1. Rb2BeTiO4 (F-43m): DFT (r2SCAN) atomic volume 16 A^3/atom
2. thallous molybdate (No. 33): r²SCAN+rVV10 atomic volume 19 A^3/atom; vs observed: Tl2MoO4 (P-3m1): volume 19.68 Å³/atom (350 K, diffraction)
3. Bi2Sn2PoTe4 (No. 164): optB86b-vdW atomic volume 34 A^3/atom
4. AlSeCl (No. 14): r²SCAN+rVV10 atomic volume 26 A^3/atom
5. calcium rhodium oxide (Ca3Rh2O6) (No. 12): DFT (r2SCAN) atomic volume 13 A^3/atom
6. sodium lutetium fluoride (Na3LuF6) (No. 206): DFT (r2SCAN) atomic volume 15 A^3/atom
7. molybdenum telluride (MoTe) (No. 176): r²SCAN+rVV10 atomic volume 27 A^3/atom
8. Co3Cu2Be2Al2 intermetallic (No. 139): DFT (PBEsol) atomic volume 10 A^3/atom
9. CsVTeO6 (No. 46): hybrid DFT (HSE06) atomic volume 14 A^3/atom
10. tetragonal magnesium difluoride: PBE0 atomic volume 11 A^3/atom; vs observed: volume 10.73 Å³/atom (diffraction)
11. gold antimonide (AuSb8) (No. 164): DFT (PBEsol) atomic volume 28 A^3/atom
12. ordered SiNI0.5Cl0.5 (No. 4): r²SCAN+rVV10 atomic volume 20 A^3/atom